Simulation summary

DFT (LDA) run on monoclinic CdHg₂Zn₃O₆ (Cm), (100)-plane biaxial strain: +3%, cell clamped out of plane finished: strain-induced change in total energy = 17.54 meV per atom, mean in-plane stress σ∥ (positive = tensile) = 6.441 GPa
DFT-r2SCAN run on hexagonal close-packed Ni, external pressure of 4.5 GPa finished: density of states within about 0.2 eV of the Fermi energy = 1.539 states/eV per atom, average Fermi velocity = 2.536 10⁵ m/s, degree of spin polarisation around EF = -81.34 %, highest spin magnetic moment among all atomic sites = 0.739 Bohr magnetons; vs observed: Ni (fcc, Fm-3m) at ambient pressure: ordered moment = 0.6 μB (for Ni, 0 K, neutron diffraction)
rev-vdW-DF2 run on hexagonal BN finished: lowest zone-center optical phonon frequency (negative if imaginary) = 36.09 cm^-1
revTPSS run on monoclinic Li₂Au₃Cl₆ (C2/m), external pressure of 3 GPa (remark: doubtful) finished: density of states within about 0.4 eV of the Fermi energy = 0.338 states/eV per atom
PBE+D3(BJ) run on 1T-SnSe₂, under uniaxial strain of -3% in the [1-100] direction finished: cell volume per atom = 25.3 Å³ per atom; vs observed: unstrained SnSe2 (P-3m1): volume = 25.64 Å³/atom (diffraction)
MACE-MPA-0 (machine-learned potential) run on hexagonal Li₂Fe₃TeO₈ (P6₃mc) finished: cell volume per atom = 11.2 Å³ per atom
DFT-PBEsol run on orthorhombic SbAlPAs (Pmm2) finished: lowest zone-center optical phonon frequency (negative if imaginary) = 85.95 cm^-1
MACE-MPA-0 (machine-learned potential) run on trigonal Co₅Cu (P-3m1), biaxial ε∥ = +0.8%, (0001) plane finished: strain-induced change in total energy = 1.781 meV per atom, mean in-plane stress σ∥ (positive = tensile) = 3.153 GPa
PBE0+D3(BJ) run on monoclinic HfPtS₄ (P2/m), biaxial ε∥ = +0.8%, (001) plane finished: calculated band gap Eg = 1.98 eV
DFT-r2SCAN run on trigonal LiPtFeF₆ (P-31c) finished: magnetization M = 0.33 μ_B/atom
DFT-HSE06 run on Ba3Ti2SnO9 (Pmm2), +1.6% uniaxial strain along [100] finished: calculated minimum direct energy gap = 3.792 eV
DFT (LDA) run on HfGe4SiN8 (R3m) finished: hole effective mass (harmonic mean over directions) = 0.786 m_e